PBE+D3 predicts that InGaAlAs3 (Imm2) (remark: doubtful: it includes the strain energy of another functional's geometry) has an enthalpy of formation of -0.34 eV atom⁻¹. PBE predicts that Zr4Sc2GaTe2 (No. 38) (remark: doubtful: it includes the strain energy of another functional's geometry) has an enthalpy of formation of -0.66 eV atom⁻¹. LDA predicts that cadmium indium sulfide (No. 40) (remark: doubtful: it includes the strain energy of another functional's geometry) has an enthalpy of formation of -0.63 eV atom⁻¹. LDA predicts that a freestanding sheet of Hf3S4Se2 (No. 8) (1 layer) (remark: doubtful: it includes the strain energy of another functional's geometry) has an enthalpy of formation of -1.52 eV atom⁻¹. PBEsol gives AuAg9InBi (No. 38) an enthalpy of formation of -0.01 eV atom⁻¹. rev-vdW-DF2 predicts that ZnCuSn6O8 (No. 107) has an enthalpy of formation of -1.28 eV atom⁻¹. PBE predicts that TiWO5 (No. 31) has an enthalpy of formation of -2.46 eV atom⁻¹. PET-OMAD-S (machine-learned potential) gives Ti4TaNbRu6 (No. 38) an enthalpy of formation of -0.59 eV atom⁻¹. PBE+D3(BJ) predicts that a freestanding sheet of MoReS4 (No. 51) (1 layer) has an enthalpy of formation of -0.62 eV atom⁻¹. PET-MAD-S 1.6 (machine-learned potential) predicts that Ag9GaSn2 (No. 164) has an enthalpy of formation of 0.04 eV atom⁻¹. PBEsol predicts that TaNbV2O10 (No. 1) has an enthalpy of formation of -2.53 eV atom⁻¹. PBEsol predicts that L12 hafnium trialuminide has an enthalpy of formation of -0.38 eV atom⁻¹. Experimentally, HfAl3 (I4/mmm) has a formation enthalpy of -148 kJ/mol (give or take 0.021, at 300 K, by direct drop calorimetry). PBE+D3(BJ) predicts that a sheet of InGaSe2 (R3m) (1 layer) has an enthalpy of formation of -0.43 eV atom⁻¹. PET-MAD-S 1.6 (machine-learned potential) gives Nb4P4Se3S (C2) an enthalpy of formation of -0.86 eV atom⁻¹. MACE-MPA-0 (machine-learned potential) gives Ga2NP (No. 31) an enthalpy of formation of -0.23 eV atom⁻¹. MACE-MPA-0 (machine-learned potential) gives LuTaO4 (I41/amd) an enthalpy of formation of -3.34 eV atom⁻¹. PBE+D3(BJ) predicts that a freestanding sheet of PdTaNbS6 (No. 8) (1 layer) has an enthalpy of formation of -0.85 eV atom⁻¹. PW91 gives LaYV2O8 (No. 119) an enthalpy of formation of -3.12 eV atom⁻¹. PBEsol gives Zn6Te4SSe (No. 115) an enthalpy of formation of -0.48 eV atom⁻¹. TPSS predicts that TaVTe4Se4 (No. 3) (remark: doubtful: it includes the strain energy of another functional's geometry) has an enthalpy of formation of -0.36 eV atom⁻¹. PBE gives Hf4C3N (No. 221) (remark: doubtful: it includes the strain energy of another functional's geometry) an enthalpy of formation of -1.19 eV atom⁻¹. PBE predicts that ordered Hf0.5Zr0.5Si (No. 11) has an enthalpy of formation of -0.88 eV atom⁻¹. TPSS predicts that Mg2ZnSi2GeP6 (No. 8) (remark: doubtful: it includes the strain energy of another functional's geometry) has an enthalpy of formation of -0.21 eV atom⁻¹. LDA predicts that monoclinic HfO2 (P21/c) (remark: doubtful: it includes the strain energy of another functional's geometry) has an enthalpy of formation of -4.01 eV atom⁻¹. Measurements on it find a formation enthalpy of -1144.7 kJ/mol, or -3.9547 eV/atom (monoclinic, 298 K). SevenNet-0 (machine-learned potential) gives SnPbSi4Ge6 (Cm) an enthalpy of formation of 0.08 eV atom⁻¹. MACE-MPA-0 (machine-learned potential) predicts that Co4Pd (No. 71) has an enthalpy of formation of 0.05 eV atom⁻¹. PBE gives ordered NiGe0.5Si0.5 (No. 26) an enthalpy of formation of -0.38 eV atom⁻¹. r2SCAN gives Ru2Co3Si5 (No. 123) (remark: doubtful: it includes the strain energy of another functional's geometry) an enthalpy of formation of -0.41 eV atom⁻¹. LDA gives HgZrS3 (R-3c) an enthalpy of formation of -1.05 eV atom⁻¹. PBE gives MgZn5O6 (No. 8) an enthalpy of formation of -1.62 eV atom⁻¹. PBEsol+D3(BJ) gives L12 cerium trialuminide (remark: doubtful: it includes the strain energy of another functional's geometry) an enthalpy of formation of -0.29 eV atom⁻¹. PET-MAD-S 1.6 (machine-learned potential) gives CdZrSb2 (No. 156) an enthalpy of formation of -0.22 eV atom⁻¹.